Computed values

AgCuCoSn [Pmmm], +1.5% [010]/[100] shear strain by SG4 -> lowest zone-centre optic mode frequency (negative when imaginary) 83.14 cm⁻¹
PbTl2MoWO8 [R3m] by DFT-HSE06 -> average volume per atom 18.3 Å³/atom
CsYCl2Br2 [R3m] by PET-OMat-S (machine-learned potential) -> average volume per atom 35.2 Å³/atom
1T-WS2 [P-3m1] by vdW-DF2 -> average volume per atom 20.3 Å³/atom; vs measured: WS2 (R3m): volume 17.74 Å³/atom (diffraction)
ordered SnMgSe0.5Te1.5 [R-3m] by PET-OMAD-S (machine-learned potential) -> bulk elastic modulus 47 GPa
Hf2Pd3Au4 [C2/m] by PET-MAD-S 1.6 (machine-learned potential) (remark: without LO-TO splitting) -> highest-frequency Γ mode without LO–TO splitting 171 cm⁻¹
Cu2MnI4 [Fmm2] by DFT-PBEsol -> average volume per atom 30.5 Å³/atom
Mn3Ir4Ga [Pmmm] by DFT-HSE06 -> density of states N(E) averaged over approximately EF ± 0.2 eV 0.440 states/eV per atom, electron spin polarization in an energy window around EF 37.80 %, largest local magnetic moment (spin contribution) 3.938 μB